First-principles data

Task: estimate the HSE03 result for CuTaO₃ in R-3c (4 GPa).
Answer: computed VBM–CBM gap 1.78 eV
As measured, CuTaO3 (R-3c) at ambient pressure has a band gap of 2.23 eV (powder, diffuse reflectance).

Q: What does HSE06@PBE give for cinnabar HgTe in P3121 (on the lattice of CdTe)?
A: The computed VBM–CBM gap is 0.68 eV.
Measurements on unstrained HgTe (F-43m) find a band gap of 0.0 eV (300 K).

Q: What does HSE06@PBE give for In₃AlO₆ in R3 ((0001) plane strained biaxially by +2.4%)?
A: The computed VBM–CBM gap is 2.75 eV.

Task: estimate the DFT (PBEsol) result for HfMo₃N₄ in P-3m1 (+4.5% [1-100]/[0001] shear strain).
Answer: computed VBM–CBM gap 0.00 eV

Q: What does GW (G₀W₀@PBE) give for w-boron monoarsenide?
A: The computed VBM–CBM gap is 1.71 eV.
In the lab, BAs (cubic (zinc blende), F-43m) shows a band gap of 1.82 eV (single crystal, 300 K, UV-visible absorption).

Task: estimate the DFT (PBE) result for TiSi2O6 in C2.
Answer: computed VBM–CBM gap 4.17 eV

Q: What does rSCAN give for rhombohedral barium titanium oxide in R3m (uniaxial [0001] strain of -3%)?
A: The computed VBM–CBM gap is 2.60 eV.
Experiment gives unstrained BaTiO3 (P4mm) a band gap of 3.2 eV.

Task: estimate the HSE06@PBE result for PbSnS₂ in Cm (remark: doubtful: the gap is so narrow that the bands may be crossed or inverted).
Answer: computed VBM–CBM gap 0.06 eV
Experimentally, PbSnS2 (Pnma) has an optical gap of 1.05 eV.

Task: estimate the revPBE result for Ta₃MoS₇Se in P3m1.
Answer: computed VBM–CBM gap 0.00 eV

Q: What does HSE06 hybrid DFT give for a sheet of HfZrSnS6 (+1.2% biaxial strain in its plane)?
A: The computed VBM–CBM gap is 1.57 eV.

Q: What does revPBE give for rutile GeO2 in P42/mnm (+0.75% biaxial strain in the (110) plane)?
A: The computed VBM–CBM gap is 1.10 eV.
Measurements on unstrained GeO2 (rutile, P42/mnm) find an optical gap of 5.35 eV (direct-allowed transition).

Q: What does r2SCAN meta-GGA give for Ga5AlN5P in P3m1?
A: The computed VBM–CBM gap is 0.00 eV.

Q: What does DFT (PBE) give for ζ′-Au₅Sn (uniaxial [1-100] strain of -3%)?
A: The computed VBM–CBM gap is 0.00 eV.
In experiments on unstrained Au5Sn (R32), the band gap is 0 eV (a metal, no gap).

Task: estimate the HSE06 hybrid DFT result for SnSSe in P3m1 (constrained to the GeSSe lattice).
Answer: computed VBM–CBM gap 0.77 eV
In experiments on SnSSe (alloy, P-3m1), the band gap is 1.59 eV (nanostructure, diffuse reflectance).

Task: estimate the DFT (PBE) result for WMo2VSe8 in P-6m2 (+0.5% biaxial strain in the (0001) plane).
Answer: computed VBM–CBM gap 0.00 eV

Task: estimate the r2SCAN meta-GGA result for MnPdNi₂ in Pmmm.
Answer: computed VBM–CBM gap 0.00 eV